Simulation summary

compound & space group & case & functional & remark & result & experiment \\
\hline
InAl7N8 & Pm & P substituting for N (site 2 of 8), 1 in 16 & LDA & doubtful: it includes the strain energy of another functional's geometry & substitution energy 3.67 eV & - \\
ordered HfSe$_{1.25}$Te$_{0.75}$ & Pm, #6 & 2D sheet, 1L & HSE06+D3(BJ) & - & calculated direct gap E$_g$,dir 0.656 eV & - \\
ReZrS$_4$ & C2/m & - & r²SCAN+rVV10 & - & cell parameter a 11.85 angstrom; lattice parameter b 6.744 angstrom; length of lattice vector c 6.331 angstrom; volumetric mass density 5.592 g/cm³; mean nearest-neighbour distance 2.427 angstrom; conventional unit cell angle β 107.7 degrees & - \\
CuMoTi$_2$ & Fm$\bar{3}$m, #225 & - & HSE06 & - & density of states N(E) averaged over approximately E$_F$ ± 0.2 eV 0.618 states/eV per atom; average electron speed at the Fermi level 4.504 10⁵ m/s & - \\
HgSeTe$_4$Zn$_4$ & R3m, #160 & (11$\bar{2}$0) surface plane, 6.4 Å slab & r²SCAN+SOC & doubtful: it includes the strain energy of another functional's geometry & specific surface energy 0.27 J/m² & - \\
Al$_5$Ni$_4$Ru & C2/m, #12 & (100) surface plane, 11.8 Å slab & PBEsol & - & electron work function 4.38 eV & - \\
CaCrH$_6$Na & F$\bar{4}$3m, #216 & Mn at the Cr position, on 1 of 4 sublattice sites & mBJ & - & total spin moment per cell 11 μB; maximum site-projected spin moment 2.807 μB & - \\
TiSnPtS6 & Cm & sheet, 2 layers & rVV10 & - & cleaving energy 0.43 J/m² & - \\
H$_6$Mg$_2$Ru & Fm$\bar{3}$m, #225 & (111) surface plane, 3.8 Å slab & SCAN & doubtful: it includes the strain energy of another functional's geometry & specific surface energy 0.52 J/m² & - \\
ordered GaP$_{0.4}$Sb$_{0.6}$ & Imm2, #44 & - & HLE16 & - & electron effective mass m* 0.04 m₀ & - \\
Cd$_3$S$_3$Te$_2$Zn$_2$ & Cm, #8 & - & Stillinger-Weber (force field) & - & frequency of the lowest Γ-point optical mode (negative values denote imaginary frequencies) 70.68 cm⁻¹ & - \\
C11b AlCr$_2$ & - & Na at the Cr position, on 1 of 18 sublattice sites & LDA & - & density of states N(E) averaged over approximately E$_F$ ± 0.4 eV 0.790 states/eV per atom & - \\
AsBa$_4$Cd$_2$P$_3$ & Cm, #8 & - & r2SCAN & - & electron effective mass m* 0.54 m₀ & - \\
Ag$_2$BaO$_2$ & I4$_1$/amd, #141 & - & HSE06 & - & median optical transition energy 6.665 eV & - \\
FeCuSb2O6 & R3 & - & PBEsol & doubtful: a reported test of magnetic order or of stability may not show what is said of it & maximum site-projected spin moment 3.831 μB & - \\
CoRu$_3$Sc$_2$ & R$\bar{3}$m, #166 & neutral Co vacancy, 24 atoms/cell & HSE06 & - & density of states N(E) averaged over approximately E$_F$ ± 0.4 eV 0.504 states/eV per atom; spin polarisation in the vicinity of the Fermi level -21.05 %; total spin moment per cell 1.226 μB; maximum site-projected spin moment 2.028 μB & - \\
CdZn3Se4 & Pmm2 & neutral Zn-on-Cd antisite, 32-atom cell & TASK & - & calculated largest energy gap near the Fermi level 2.534 eV; calculated HOMO-LUMO gap 2.534 eV & CdZn3Se4 (alloy, F-43m): band gap 2.46 eV (film, 15 K, photoluminescence) \\
Mn$_2$Si$_2$Y & I4/mmm, #139 & (100) surface plane, 5.8 Å slab & PBEsol & - & mean nearest-neighbour distance 2.437 angstrom; slab thickness between the outermost nuclei 3.862 angstrom; shortest nearest-neighbor distance 2.289 angstrom & - \\
CrNbRuTa & P4mm, #99 & (110) surface plane, 10.9 Å slab & MS-PBEl & doubtful: the cells may be in different spin or electronic states, so their differences needn't come from the stated change & electron work function 4.46 eV & - \\
Co$_5$Fe$_2$Ni$_3$ & P3m1, #156 & - & PBEsol+DMFT & - & max. long-lived d moment (PM state) 1.433 μB; largest instantaneous d-shell magnetic moment 2.222 μB & - \\
Co$_5$Mn$_2$ & C2/m, #12 & - & HSE06 & - & calculated band gap 0.00 eV & - \\
Bi$_2$SSe$_2$ & Pnma, #62 & (100) surface plane, 11.5 Å slab & HSE06 & - & calculated direct gap E$_g$,dir 1.749 eV & - \\
Sn$_2$V & P6$_4$22, #181 & (0001) surface plane, 7.3 Å slab & r2SCAN & doubtful & electron work function 4.27 eV & - \\
Al$_4$As$_4$SeZn & R3m, #160 & (11$\bar{2}$0) surface plane, 6.0 Å slab & HSE06 & - & ionization potential 5.76 eV & - \\